DFT results

* Pb2O3 (P21/c): GGA-PBEsol minimum distance from O to its nearest neighbors 2.115 Å, maximum first-shell O–neighbour separation r_max 2.444 Å
* InSb3SeTe5 (Cm): r2SCAN+D3(BJ) (remark: doubtful: it includes the strain energy of another functional's geometry) formation enthalpy -0.1 eV atom⁻¹
* NbTa₂SbO₁₀ (Pmm2, No. 25): PBE0 calculated electronic band gap 3.3 eV
* ordered HgS₀.₅Te₀.₅ (P3m1, No. 156), -0.5% biaxial strain in the (0001) plane: GGA-PBE calculated electronic band gap 0.0 eV
* ZnGeN₂ (P6̄m2, No. 187): LAK average Fermi velocity 3.481 10⁵ m/s
* Ga₂Ta₃ (P4/mbm, No. 127), +1% biaxial strain in the (110) plane: GGA-PBE a 6.913 Å, cell length c 3.550 Å, density 13.36 g/cc, mean NN distance 2.583 Å, minimum distance from Ta to its nearest neighbors 2.620 Å, maximum first-shell Ta–neighbour separation r_max 2.768 Å
* Au: GGA-PBE N(E) within ~0.2 eV of E_F 0.293 states/eV per atom, average Fermi velocity 13.28 10⁵ m/s, arithmetic mean of the Voigt and Reuss shear moduli 19.42 GPa, E_Hill 55.65 GPa, C11 153.5 GPa, C12 131.0 GPa; vs experimental value: shear modulus = 27 GPa (approximate value), Young's modulus = 78 GPa (isotropic), C11 = 186 GPa (fcc, single crystal, 298 K), C12 = 157 GPa (single crystal, 298 K, adiabatic)
* gahnite (Al₂ZnO₄): revPBE calculated lowest direct bandgap 3.851 eV
* GaTlMg₁₀ (C2, No. 5), -1.5% biaxial strain in the (001) plane: PBE+D3 N(E) within ~0.4 eV of E_F 0.393 states/eV per atom
* B2 AlPd (Pm3̄m, No. 221), at 10 GPa: rSCAN (remark: without LO-TO splitting) highest phonon wavenumber at q = 0 (without LO–TO splitting) 262 cm⁻¹
* CuPt-ordered InGaSb2 (R3m), -2% biaxial strain in the (11-20) plane: PET-OMat-S (machine-learned potential) cell volume per atom 32 Å³ per atom
* Au2S (Pn-3m): GGA-PBEsol a 5.236 Å, density 9.858 g/cc, mean NN distance 2.267 Å; vs experimental value: a = 5.02 Å (Cu2O type, metastable compound), density = 11 g/cm³ (cubic, 298 K)
* SnGaZn₃Pt₃ (Amm2, No. 38): GGA-PBE N(E) within ~0.2 eV of E_F 0.311 states/eV per atom
* elpasolite (AlNaK₂F₆), -1% biaxial strain in the (111) plane: GGA-PBE cell volume per atom 14 Å³ per atom; vs experimental value: unstrained AlNaK2F6 (Fm-3m): volume = 13.36 Å³/atom (diffraction)
* Mg2AsI (R3m): PBE+D3(BJ) (remark: doubtful) average high-frequency dielectric constant 6.228, n_avg (long-wavelength limit, mean over directions) 2.496
* Bi₂Na (Fd3̄m, No. 227): r2SCAN+D3(BJ) calculated electronic band gap 0.0 eV